Ga5Fe2Ge in Pnnm by r2SCAN -> maximum atomic magnetic moment μ_max 0.62 μB, μ_0M 0.09 T, Fermi-level spin polarization magnitude 100 %, magnetic energy difference ΔE = E_other − E_FM (lowest-energy other order) 11 meV per magnetic atom
CuBiO3 in R3c by r2SCAN -> maximum atomic magnetic moment μ_max 0.75 μB, μ_0M 0.00 T, magnetic energy difference ΔE = E_other − E_FM (lowest-energy other order) -116 meV per magnetic atom
Pb2FeNbO6 in Amm2 by r2SCAN+U -> maximum atomic magnetic moment μ_max 3.79 μB, μ_0M 0.00 T, magnetic energy difference ΔE = E_other − E_FM (lowest-energy other order) -125 meV per magnetic atom [observed: PbFe0.5Nb0.5O3 (alloy, rhombohedral perovskite, R3): ordered moment = 2.55 μB (polycrystal, for Fe, 4.2 K, neutron diffraction)]
CrNa3S4 in I-43m by r2SCAN -> maximum atomic magnetic moment μ_max 1.18 μB, μ_0M 0.07 T, magnetic energy difference ΔE = E_other − E_FM (lowest-energy other order) 18 meV per magnetic atom
Ba2MnTcO6 in Fm-3m by r2SCAN+U -> maximum atomic magnetic moment μ_max 4.17 μB, μ_0M 0.34 T, Fermi-level spin polarization magnitude 98 %, magnetic energy difference ΔE = E_other − E_FM (lowest-energy other order) 53.1 meV per magnetic atom
In2La in Imma by r2SCAN -> maximum atomic magnetic moment μ_max 0.16 μB, μ_0M 0.05 T, Fermi-level spin polarization magnitude 4 %, magnetic energy difference ΔE = E_other − E_FM (lowest-energy other order) 17 meV per magnetic atom
Fe2H in P-4m2 by r2SCAN -> maximum atomic magnetic moment μ_max 2.39 μB, μ_0M 2.31 T, Fermi-level spin polarization magnitude 7 %, magnetic energy difference ΔE = E_other − E_FM (lowest-energy other order) 260 meV per magnetic atom
PtFe3 in Fm-3m by r2SCAN -> maximum atomic magnetic moment μ_max 3.15 μB, μ_0M 2.11 T, Fermi-level spin polarization magnitude 54 %, magnetic energy difference ΔE = E_other − E_FM (lowest-energy other order) 144 meV per magnetic atom [observed: PtFe3 (Cu3Au (L1_2) type, ordered, Pm-3m): saturation moment per atom = 2.2 μB (extrapolated to 0 K, magnetization); PtFe3 (Pm-3m): ordered moment = 2.7 μB (for Fe)]
FeMnCsS3 in C2221 by HSE06 -> maximum atomic magnetic moment μ_max 4.02 μB, μ_0M 0.00 T
Fe3Na7O8 in C2 by r2SCAN -> maximum atomic magnetic moment μ_max 3.54 μB, μ_0M 0.00 T, magnetic energy difference ΔE = E_other − E_FM (lowest-energy other order) -210 meV per magnetic atom
Ni3CoFe4 in P4/mmm by r2SCAN -> maximum atomic magnetic moment μ_max 2.99 μB, μ_0M 2.00 T, Fermi-level spin polarization magnitude 68 %, magnetic energy difference ΔE = E_other − E_FM (lowest-energy other order) 76 meV per magnetic atom
FeLiS2 in P1 by r2SCAN -> maximum atomic magnetic moment μ_max 3.50 μB, μ_0M 0.00 T, magnetic energy difference ΔE = E_other − E_FM (lowest-energy other order) -393 meV per magnetic atom
Ti3Cu in Pm-3m by r2SCAN -> maximum atomic magnetic moment μ_max 0.35 μB, μ_0M 0.27 T, Fermi-level spin polarization magnitude 35 %, magnetic energy difference ΔE = E_other − E_FM (lowest-energy other order) 4.7 meV per magnetic atom
Fe2KP2 in I4/mmm by r2SCAN -> maximum atomic magnetic moment μ_max 2.45 μB, μ_0M 0.00 T, Fermi-level spin polarization magnitude 0.0 %, magnetic energy difference ΔE = E_other − E_FM (lowest-energy other order) -203.7 meV per magnetic atom
TcLiAs in P4/nmm by r2SCAN (remark: the magnetic order is undecided) -> maximum atomic magnetic moment μ_max 0.75 μB, μ_0M 0.00 T, Fermi-level spin polarization magnitude 0.0 %, magnetic energy difference ΔE = E_other − E_FM (lowest-energy other order) -1 meV per magnetic atom
Mn2CaP2 in P-3m1 by HSE06+D3 -> maximum atomic magnetic moment μ_max 4.13 μB, μ_0M 0.00 T [observed: ordered moment = 4.2 μB (single crystal, for Mn, 6 K, single-crystal neutron diffraction)]
Cu3GeO5 in P-1 by r2SCAN -> maximum atomic magnetic moment μ_max 0.62 μB, μ_0M 0.12 T, Fermi-level spin polarization magnitude 100 %
LaTiO3 in R-3c by r2SCAN+U -> maximum atomic magnetic moment μ_max 0.63 μB, μ_0M 0.00 T, magnetic energy difference ΔE = E_other − E_FM (lowest-energy other order) -11 meV per magnetic atom [observed: LaTiO3 (orthorhombically distorted perovskite, Pnma): ordered moment = 0.46 μB (for Ti, neutron scattering); LaTiO3 (phase not stated): saturation moment per atom = 0.0014 μB (4.2 K, weak ferromagnet)]
Ni7O8 in Cmmm by r2SCAN+U -> maximum atomic magnetic moment μ_max 1.65 μB, μ_0M 0.00 T, magnetic energy difference ΔE = E_other − E_FM (lowest-energy other order) -57 meV per magnetic atom
CoFeB in Fmmm by r2SCAN -> maximum atomic magnetic moment μ_max 2.40 μB, Fermi-level spin polarization magnitude 59 %
V3Mn2O8 in C2/m by r2SCAN+U -> maximum atomic magnetic moment μ_max 4.16 μB, μ_0M 1.06 T, magnetic energy difference ΔE = E_other − E_FM (lowest-energy other order) 3.7 meV per magnetic atom
MgVO2 in R-3m by r2SCAN -> maximum atomic magnetic moment μ_max 2.08 μB, μ_0M 0.00 T, magnetic energy difference ΔE = E_other − E_FM (lowest-energy other order) -343 meV per magnetic atom
Th2YbGdSi8 in P6/mmm by r2SCAN -> maximum atomic magnetic moment μ_max 7.05 μB, μ_0M 0.34 T, Fermi-level spin polarization magnitude 3 %, magnetic energy difference ΔE = E_other − E_FM (lowest-energy other order) 1.6 meV per magnetic atom
Pb4Fe2O7 in C2/m by r2SCAN+U -> maximum atomic magnetic moment μ_max 3.76 μB, μ_0M 0.00 T, magnetic energy difference ΔE = E_other − E_FM (lowest-energy other order) -199 meV per magnetic atom